TiVO4 (C2/c) | revPBE | magnetic moment 0.17 μB per atom
CsMnCl3 (cesium manganese chloride) (R-3m), -1.5% uniaxial strain along [1-100] | PBEsol (remark: not the ground state) | magnetic moment 1.00 μB per atom
Ca3NiTiO6 (R-3c) | PBE+U | magnetic moment 0.18 μB per atom
KFe2As2 (I4/mmm), -0.5% uniaxial strain along [100] | PBEsol | magnetic moment 0.28 μB per atom
Mo2F5 (C2/c) | PBE (remark: not the ground state) | magnetic moment 1.00 μB per atom
Ba2MnVO6 (Pmm2) | HSE06 | magnetic moment 0.33 μB per atom
Fe2PtNiB2 (Fmm2) | revPBE | magnetic moment 0.76 μB per atom
BaCrAlO4 (C2) | PBE+U | magnetic moment 0.43 μB per atom
GdRu3Pt3As4 (P-6m2) | PBE+U | magnetic moment 0.00 μB per atom
NaCu2VF7 (C2/m) | r2SCAN | magnetic moment 0.00 μB per atom
Co2PtAl (Pmmm), +1.6% biaxial strain in the (100) plane | PBEsol | magnetic moment 0.63 μB per atom
CoFe (Cmmm), at 8 GPa | PBEsol | magnetic moment 2.10 μB per atom; vs measured: CoFe (Pm-3m) at ambient pressure: saturation moment per atom = 2.5 μB (0 K)
Na2FeO4 (sodium ferrate) (Cmcm), spins ferromagnetic | r2SCAN | magnetic moment 0.29 μB per atom
Rb2Cr6O13 (C2/m) | PBE+U | magnetic moment 0.57 μB per atom
Na3LiFeO3 (Cc) | r2SCAN | magnetic moment 0.00 μB per atom
MnCoGa2 (I4/mmm), -2.25% uniaxial strain along [001], other dimensions held | PBE | magnetic moment 0.00 μB per atom; vs measured: unstrained MnCoGa2 (Fm-3m): saturation moment per atom = 0.335 μB (5 K, magnetometry)
HgCo5F12 (Cmmm) | r2SCAN | magnetic moment 0.83 μB per atom
MoCoSi (F-43m) | LDA (remark: doubtful: the smearing may have much effect on the result) | magnetic moment 0.00 μB per atom
BiFeO3 (R3m) | r2SCAN | magnetic moment 0.87 μB per atom; vs measured: BiFeO3 (perovskite): saturation moment per atom = 0.01 μB (in a saturating field, 5 K, weak ferromagnetism of canted antiferromagnet, epitaxial film, SQUID magnetometry)
TaReSe4 (P-6m2) | PBE | magnetic moment 0.07 μB per atom
PbTi2HfO6 (R32) | r2SCAN | magnetic moment 0.20 μB per atom
BaY2FeO5 (Immm) | PBEsol | magnetic moment 0.35 μB per atom
FeI3O9 (P63) | r2SCAN | magnetic moment 0.00 μB per atom
CaRu2SnO6 (R32) | PBE | magnetic moment 0.24 μB per atom